Simulation summary

r2SCAN meta-GGA run on AlV2B6 (P6/mmm) finished: B0 = 249 GPa
r²SCAN with independent particles and r²SCANh's gap, at long wavelengths run on Cu4Al4TeO32S7 (Cm), gap: own, wavelength: 589, thickness: 500 finished: long-wavelength refractive index (IPA) = 1.68, static birefringence Δn (IPA) = 0.031
r2SCAN meta-GGA run on yttrium orthoaluminate (P6_3cm) finished: magnetic moment per atom = 0.0 μB/atom
r2SCAN meta-GGA run on Mo5Bi14O36 (C2) finished: modulus of rigidity = 33 GPa, elastic modulus (E) = 87 GPa
r2SCAN meta-GGA run on Mo5Ta7 (P4/mmm), (112)-oriented surface finished: electron work function = 4.3 eV
r2SCAN meta-GGA run on magnesium aluminate spinel (Fd-3m) finished: B0 = 201 GPa; vs lab value: bulk modulus = 197 GPa (polycrystal, 294 K, impulse excitation)
r2SCAN meta-GGA run on AlZn2O2N (Cmc2_1) finished: magnetic moment per atom = 0.0 μB/atom
r²SCAN+rVV10 run on L10 IrNb finished: V/N = 16 Å3/atom; vs lab value: volume = 15.67 Å³/atom (diffraction)